Simulation summary

We ran r2SCAN on a Ce-for-In substitution (site 2 of 2) in cubic In$_2$O$_3$ (1-in-16 replacement) (remark: doubtful) and found that its net spin moment of the cell is 0.900 μB and its largest spin moment on one atom is 0.668 μB.
When a neutral Mo antisite on the W site in MoWS$_4$ [P$\bar{3}$m1] (48-atom simulation cell, with respect to the elemental phases) is calculated with PBE+D3(BJ), the formation energy is -0.20 eV.
When TiZrBa$_2$O$_6$ [Pmm2] is calculated with PBE, the calculated widest gap near the Fermi level is 2.437 eV and the calculated gap between filled and empty levels is 2.437 eV. In the lab, TiZrBa2O6 (alloy, Pm-3m) shows a band gap of 3.3 eV (diffuse reflectance).
We ran r2SCAN on a neutral S vacancy (site 3 of 3) in Ti$_2$S$_3$Se [P3m1] (24-atom simulation cell, with respect to the elemental phases) (remark: doubtful: it includes the strain energy of another functional's geometry) and found that its formation energy is 2.88 eV.